Simulation summary

Lu$_3$C$_2$ (P$\bar{3}$m1)
functional: DFT-r2SCAN
heat of formation: -0.56 eV/atom

Nb$_2$VAu$_2$ (I4/mmm)
functional: DFT-HSE06
calculated band gap: 0.00 eV

V$_6$MnRu (P4/mmm)
functional: SevenNet-0 (machine-learned potential)
remark: without LO-TO splitting
maximum zone-center phonon frequency (no LO-TO splitting): 254 cm-1

ordered MoSe$_{1.5}$Te$_{0.5}$ (P$\bar{1}$), P-1 order with 46% unlike pairs
functional: rVV10
density of states within about 0.4 eV of the Fermi energy: 0.339 states/eV per atom
Hill shear modulus: 20.43 GPa
Hill Young's modulus E$_H$: 53.42 GPa
highest zone-center phonon frequency of the computed cell: 297.0 cm-1
total-energy difference E − E(ordered Pm): 33.49 meV per atom
ν (Hill average): 0.307

YWN$_3$ (C2/m)
functional: DFT-PBEsol
calculated direct gap E$_g$,dir: 0.390 eV

Ti$_2$MoNi (Fm$\bar{3}$m)
functional: OFR2
volume per atom: 14.2 Å³/atom

Pb$_3$Te$_2$Br$_2$ (C2/m)
functional: r2SCAN0
calculated band gap: 2.43 eV

W$_3$CoNi$_4$ (P4/mmm)
functional: PET-OMat-S (machine-learned potential)
volume per atom: 12.8 Å³/atom

LaPtGa$_3$ (I4mm)
functional: DFT-r2SCAN
calculated density: 9.005 g/cm^3
mean nearest-neighbor separation: 2.636 angstrom
lattice constant a: 4.365 angstrom
c: 10.51 angstrom
average Pt-site bond length (5 nearest neighbors): 2.497 angstrom

SnPtS$_3$Te (P3m1)
functional: DFT-HSE06
remark: doubtful: it includes the strain energy of another functional's geometry
heat of formation: -0.24 eV/atom

PtN2O2 (R-3m)
functional: r2SCAN+D3(BJ)
lattice constant a: 3.145 angstrom
calculated density: 6.299 g/cm^3
mean nearest-neighbor separation: 1.665 angstrom
shortest Pt nearest-neighbour distance: 2.038 angstrom
maximum distance from Pt to its first-shell neighbors: 2.038 angstrom

BaAuSn (P$\bar{6}$m2)
functional: DFT-PBEsol
calculated band gap: 0.00 eV

V$_3$Fe$_2$Pt (P3m1)
functional: OFR2
remark: doubtful
density of states within about 0.2 eV of the Fermi energy: 1.247 states/eV per atom
spin polarisation of the electronic states near the Fermi level: -18.31 %
maximum local spin moment: 2.450 μB

ZrCo$_2$Zn (Fm$\bar{3}$m)
functional: PET-OMat-S (machine-learned potential)
bulk modulus B: 151 GPa

NbNi2Al8 (Immm), +1.5% biaxial strain in the (100) plane
functional: DFT-PBEsol
remark: doubtful: the average over energy may be far from the value at the Fermi level itself, and can even change the other way
density of states within about 0.4 eV of the Fermi energy: 0.320 states/eV per atom

CaAg$_6$Ga$_2$ (P4/mmm)
functional: DFT-PBEsol
min. optical phonon freq. at Γ (imag. as negative): 67.41 cm-1

Cr3Si-type Nb$_3$Al
functional: TASK
density of states within about 0.2 eV of the Fermi energy: 1.374 states/eV per atom

Fe$_2$Pt$_3$Pd$_2$ (C2/m)
functional: MACE-MPA-0 (machine-learned potential)
bulk modulus B: 207 GPa

In7AlN8 (Cm), at 8 GPa
functional: HSE06@PBE
calculated band gap: 1.09 eV

Ba$_2$MgSeO$_6$ (Fm$\bar{3}$m), +2.4% biaxial strain in the (001) plane
functional: OFR2
calculated direct gap E$_g$,dir: 0.737 eV

Al (Im-3m), at 10 GPa
functional: DFT (LDA)
volume per atom: 14.7 Å³/atom
lab value: Al (Fm-3m) at ambient pressure: volume = 16.60 Å³/atom (diffraction)

Hf$_2$Sn$_3$Se$_{10}$ (C2/m)
functional: r2SCAN+D3(BJ)
lattice constant a: 14.03 angstrom
lattice constant b: 3.786 angstrom
c: 14.75 angstrom
calculated density: 6.374 g/cm^3
mean nearest-neighbor separation: 2.683 angstrom
∠(a, c) of the conventional cell: 92.02 °

ZrTiSi (P4/nmm)
functional: DFT (LDA)
heat of formation: -0.51 eV/atom

V$_2$Pd$_3$Zn (P4/mmm)
functional: DFT-r2SCAN
volume per atom: 14.0 Å³/atom

FeMoF$_6$ (R$\bar{3}$), on the lattice of CuMoF6
functional: DFT-r2SCAN
R(589 nm): 5.311 %
refractive index at 589 nm: 1.578
extinction coefficient κ (λ = 589 nm): 0.142
refractive index at 193 nm: 1.985
extinction coefficient κ (λ = 193 nm): 0.177

Y2Co6Al3B (P-6m2), -1% uniaxial strain along [0001]
functional: DFT-HSE06
calculated band gap: 0.00 eV

WAlO4 (Cmmm), +1.5% uniaxial strain along [010]
functional: DFT-r2SCAN
density of states within about 0.2 eV of the Fermi energy: 0.165 states/eV per atom
E$_{strained}$ − E$_{unstrained}$: 2.594 meV per atom
stress along the uniaxial loading direction (positive for tension): 5.486 GPa

Rb$_2$Al$_2$BiAsH$_2$ (Pm), -1.6% uniaxial strain along [010]
functional: N12-SX
calculated direct gap E$_g$,dir: 2.072 eV

BaLaBS$_4$ (C2/m)
functional: PET-MAD-S 1.6+D3(BJ) (machine-learned potential)
bulk modulus B: 47 GPa

VFe$_5$S$_8$ (Pm), at 10 GPa
functional: PET-OMat-S (machine-learned potential)
volume per atom: 13.9 Å³/atom

Ti$_5$Nb$_4$Ir (P4/mmm)
functional: DFT-PBEsol
min. optical phonon freq. at Γ (imag. as negative): 40.89 cm-1

Ta$_8$In (I4/mmm)
functional: PET-OMat-S (machine-learned potential)
remark: doubtful: the cell is unstable against strain in DFT
bulk modulus B: 168 GPa